Computed values

calcite-type lutetium borate, biaxial ε∥ = -2%, (0001) plane by PBE+D3(BJ) → calculated band-gap energy 5.01 eV
Ca4AsNbS8 in C2/m, monoclinic, lattice fixed to that of Ca4SbNbS8 by revPBE → calculated band-gap energy 0.16 eV
WMoCo6 in P-6m2, +2% uniaxial strain along [11-20] by DFT-PBE → calculated band-gap energy 0.00 eV
BiFeS3 in R3m, at 8 GPa by DFT-r2SCAN → calculated band-gap energy 0.00 eV
AuCu5Sn6 in C2/m, monoclinic, ε_[100] = +1.5%, uniaxial by DFT-PBEsol → calculated band-gap energy 0.00 eV
WMoSi4 in Cmme, orthorhombic by LDA (VWN) → calculated band-gap energy 0.00 eV
neighborite (sodium magnesium fluoride), ε_[100] = +4.5%, uniaxial by HSE03 → calculated band-gap energy 8.78 eV
Hf2Pt2Se3S5, two-dimensional (2D) nanosheet, +0.75% equibiaxial in-plane strain by DFT-PBEsol → calculated band-gap energy 0.97 eV
Sr2ZrHfO6 in I4/m, tetragonal by HSE06@PBE → calculated band-gap energy 5.63 eV
Sr2CaWO6 in Fm-3m, cubic by PBE0@PBE → calculated band-gap energy 5.31 eV [observed: Sr2CaWO6 (double perovskite, P21/c): band gap = 3.51 eV (powder, optical gap quoted from earlier work)]
SnGe2 in C2/m, monoclinic by DFT-PBEsol → calculated band-gap energy 0.00 eV
InAlO3 in R32, rhombohedral by DFT-PBEsol → calculated band-gap energy 2.51 eV
ScAlN2 in P4/mmm, tetragonal, 6 GPa by MS2 → calculated band-gap energy 1.07 eV
ilmenite-type magnesium metastannate in R-3, rhombohedral by DFT (LDA) → calculated band-gap energy 2.89 eV [observed: MgSnO3 (phase not stated): optical gap = 3.38 eV (film, direct allowed, spray-deposited from 1:1 Mg:Sn solution, annealed at 500 C, Tauc plot)]
CdZnS2 in P3m1, trigonal, biaxial ε∥ = +1%, (0001) plane by HSE06@PBE → calculated band-gap energy 2.38 eV
AlB2N3 in P63/mmc, hexagonal, 1.5 GPa by PBE0@PBE → calculated band-gap energy 4.36 eV
ScBi2AlO6 in R3, +3% biaxial strain in the (0001) plane by DFT-HSE06 → calculated band-gap energy 4.19 eV
ZrNb5N6 in Cmmm, orthorhombic, 12 GPa by TPSS → calculated band-gap energy 0.00 eV
NiAs-type manganese antimonide in P63/mmc, hexagonal, lattice fixed to that of MnBi by revTPSS → calculated band-gap energy 0.00 eV
ScAlCO in P63mc, hexagonal by DFT-PBE → calculated band-gap energy 1.25 eV
HfAl in P4/mmm, tetragonal, lattice fixed to that of TiAl by DFT-r2SCAN → calculated band-gap energy 0.00 eV
AlBN2 in P-6m2, hexagonal by DFT-PBE → calculated band-gap energy 2.87 eV
PbGe5C2 in P3m1, trigonal, 8 GPa by rVV10 → calculated band-gap energy 0.00 eV
NiGeSe2 in P4mm, tetragonal, lattice fixed to that of PbGeSe2 by HSEsol → calculated band-gap energy 0.00 eV